Simulation summary

With DFT (PBEsol), we obtain for TiCo₂Ge [No. 131] a volume of 12.2 Å³/atom.
Calculations on Ga₅Al₃Bi₈ [No. 160] with PET-OMAD-S (machine-learned potential) yield a volume of 31.8 Å³/atom.
With HSE06 hybrid DFT, we obtain for Cs₂PdHgBr₆ [No. 139] a volume of 36.6 Å³/atom.
With DFT (PBEsol), we obtain for PbSnO₃ [No. 227] (at p = 6 GPa) a volume of 14.3 Å³/atom. When PbSnO3 (Fd-3m) at ambient pressure is measured, the volume is 15.39 Å³/atom (diffraction).
With MACE-MPA-0 (machine-learned potential), we obtain for Ti₃TaC₃ [No. 63] a volume of 11.6 Å³/atom.
Calculations on Ti₂VSi₃ [No. 38] ((010) in-plane biaxial strain of +0.5%) with DFT-LDA yield a volume of 13.4 Å³/atom.
With r2SCAN meta-GGA, we obtain for CrRu₂MgZn [No. 59] ((100) in-plane biaxial strain of +2.25%) a volume of 14.4 Å³/atom.
With MACE-MPA-0 (machine-learned potential), we obtain for Pb₂AuO₂I [No. 166] a volume of 25.6 Å³/atom.
Calculations on Fe3Zn [R-3m] with DFT-LDA (remark: doubtful) yield a volume of 10.3 Å³/atom.
Calculations on Ni₃Sn₂Bi [No. 63] with BEEF-vdW yield a volume of 18.6 Å³/atom.
Calculations on Sc₃TiSn₂N₂ [No. 156] ((0001) in-plane biaxial strain of -0.8%) with r2SCAN meta-GGA yield a volume of 16.0 Å³/atom.
Calculations on In₅Ga₃As₈ [No. 6] with DFT (PBEsol) yield a volume of 26.1 Å³/atom.
With EAM (force field), we obtain for Ti2AgAl3 [P63/mmc] (remark: doubtful: it relaxed to a cell whose proportions differ from the given one's by over 8%) a volume of 17.5 Å³/atom.
With DFT-LDA, we obtain for InScN2 [Pmc21] a volume of 14.5 Å³/atom.
With r2SCAN meta-GGA, we obtain for Ti2CoNi [I4/mmm] a volume of 13.2 Å³/atom.
With MS0, we obtain for NpCl3 [P63/m] (+1.5% uniaxial strain along [0001]) a volume of 25.1 Å³/atom. Experiment gives unstrained NpCl3 (P63/m) a volume of 25.36 Å³/atom (diffraction).
With DFT (PBEsol), we obtain for RaCrS₂ [No. 129] ((001) in-plane biaxial strain of +3%) a volume of 25.2 Å³/atom.
With HSE06 hybrid DFT, we obtain for LaZnSi [No. 187] a volume of 22.7 Å³/atom.
With BLYP, we obtain for Mg₂Au₂Ga [No. 71] ((010) in-plane biaxial strain of +3%) (remark: doubtful: it relaxed to a cell whose proportions differ from the given one's by over 8%) a volume of 20.9 Å³/atom.
With PET-MAD-S 1.6 (machine-learned potential), we obtain for Mg4SeSTe2 [P1] a volume of 28.8 Å³/atom.
With r2SCAN meta-GGA, we obtain for RbNa2ReO4 [I-4] a volume of 16.7 Å³/atom.
Calculations on TiSTe [No. 156] ((0001) in-plane biaxial strain of +2.4%) with r2SCAN+D3(BJ) yield a volume of 24.1 Å³/atom.
Calculations on Kr [No. 225] with HSE06+D3 yield a volume of 55.6 Å³/atom.
Calculations on WO₃ [No. 113] (-2.4% uniaxial strain parallel to [001]) with HSE06 hybrid DFT yield a volume of 13.8 Å³/atom. When unstrained WO3 (P21/c) is measured, the volume is 13.24 Å³/atom (diffraction).
Calculations on Mn₂Ga₂AlIn [No. 25] (ordering with Pmm2 symmetry, 0% of pairs unlike) with PET-OMat-S (machine-learned potential) yield a volume of 17.3 Å³/atom.
With SevenNet-l3i5 (machine-learned potential), we obtain for RbK₂P [No. 225] a volume of 33.5 Å³/atom.
Calculations on NbV2CrN4 [Cmmm] with r2SCAN meta-GGA yield a volume of 9.6 Å³/atom.
Calculations on PtGe [No. 194] with OFR2 yield a volume of 16.9 Å³/atom. When PtGe (Pnma) is measured, the volume is 16.08 Å³/atom (diffraction).
With HSE06+D3(BJ), we obtain for phenanthrene (C₁₄H₁₀) (at p = 3 GPa) a volume of 8.1 Å³/atom. In experiments on C14H10 (P21) at ambient pressure, the volume is 10.09 Å³/atom (diffraction).
With vdW-DF, we obtain for C8H18N2O4 [C2/m] (at 1 GPa) a volume of 8.2 Å³/atom. As measured, C8H18N2O4 (C2/m) at ambient pressure has a volume of 8.38 Å³/atom (298 K, diffraction).
Calculations on Zn2CdHgSe4 [I-42m] with HSE06 hybrid DFT yield a volume of 26.1 Å³/atom.
With BLYP, we obtain for In4AlP4Sb [Imm2] (+3% biaxial strain in the (001) plane) a volume of 29.3 Å³/atom.